Sc2MnIr2Sn in P-3m1, #164 / r²SCAN+rVV10 / formation energy -0.7 eV per atom
Ga2Al2BSb5 in R3m, #160 / PBEsol / formation energy 0.1 eV per atom
Cs2Na3LiF6 in C2, #5 / BLYP (remark: doubtful: it includes the strain energy of another functional's geometry) / formation energy -2.8 eV per atom
Ga3As2Sb in Cmc2_1, #36 / PBEsol / formation energy -0.2 eV per atom
YWN3 in P2_1/m, #11 / r²SCAN / formation energy -1.2 eV per atom
ScPdCu3Ni in R3m / PET-OMat-S (machine-learned potential) / formation energy -0.4 eV per atom
Mg2Pb3S5 in R-3m, #166 / r²SCAN+rVV10 / formation energy -1.1 eV per atom
KNaMg2P2 in P4mm, #99 / LDA / formation energy -0.7 eV per atom
MgCdCu2 in Fm-3m, #225 / TPSS / formation energy 0.0 eV per atom
Zn3In2Te2 in R-3m / HSE06 (remark: doubtful: it includes the strain energy of another functional's geometry) / formation energy 0.0 eV per atom
La3As2S in Immm, #71 / LAK (remark: doubtful: it includes the strain energy of another functional's geometry) / formation energy -2.0 eV per atom
Ca2Au2Ag2Si3Ge in C2, #5 / HSE06 / formation energy -0.4 eV per atom
Sr3Zn3Bi2AsH3 in R3, #146 / LDA / formation energy -0.7 eV per atom
CdSnAsSb in Cc, #9 / optB88-vdW / formation energy -0.1 eV per atom
CdZn4S4Se in Imm2 / r²SCAN+rVV10 (remark: doubtful: it includes the strain energy of another functional's geometry) / formation energy -0.9 eV per atom
ReSi in P2_13, #198 / MACE-MPA-0 (machine-learned potential) / formation energy -0.3 eV per atom; vs measured: formation enthalpy -42.6 kJ/mol (298 K)
TaAgCo2 in P4/mmm, #123 / RPA@r²SCAN / formation energy 0.1 eV per atom
Rb4RhO4 in C2/m, #12 / SCAN+rVV10 (remark: doubtful: it includes the strain energy of another functional's geometry) / formation energy -1.4 eV per atom
K2Ba2AsP in P-4m2, #115 / PBEsol / formation energy -0.7 eV per atom
CdBiO2Cl in P21/m / r²SCAN / formation energy -1.4 eV per atom
TlGa3O4Cl4 in Fmm2, #42 / rVV10 / formation energy -1.4 eV per atom
InGa2BAs3P in Cm, #8 / LDA / formation energy -0.1 eV per atom
Mg3Cd3Se5Te in P3m1, #156 / vdW-DF3-opt1 / formation energy -0.9 eV per atom
AuCd-type MoIr / PBEsol / formation energy -0.3 eV per atom
Ti4NbWAl6 in C2/m / r²SCAN+D3(BJ)-ATM / formation energy -0.4 eV per atom
Co2Si in P-62m, #189 / revTPSS (remark: doubtful: it includes the strain energy of another functional's geometry) / formation energy -0.4 eV per atom; vs measured: Co2Si (Pnma): formation enthalpy -123 kJ/mol (give or take 0.021, at 298 K, by Knudsen effusion mass spectrometry)
SnSi3C2Ge2 in Pmm2, #25 / r²SCAN / formation energy 0.4 eV per atom
AlB3P2Sb2 in Cmm2, #35 / r²SCAN / formation energy 0.2 eV per atom
Zr4Cr in R-3m / PBEsol / formation energy 0.1 eV per atom
Sr2Au in Fm-3m, #225 / SevenNet-0 (machine-learned potential) / formation energy -0.6 eV per atom
Tl2In3P3S3 in Pm, #6 / r²SCAN / formation energy -0.3 eV per atom
Hf4Al3 in P6/mmm, #191 / r²SCAN+rVV10 / formation energy -0.4 eV per atom